DFT results

At the PET-OMat-S+D3(BJ) (machine-learned potential) level, AlGa4In2Sb7 [#44] shows a volume of 30.6 Å³/atom.

At the r²SCAN level, In6NP5 [#157] shows a volume of 23.7 Å³/atom.

According to rigid-ion Morse (force field), tetragonal BaO3Ti [#99] (pressure: 8 GPa) has a volume of 12.3 Å³/atom. Experiment gives BaO3Ti (P4mm) at ambient pressure a volume of 12.86 Å³/atom (diffraction).

According to PBE, Y4Ni9Ga5 [R-3m] has a volume of 15.3 Å³/atom.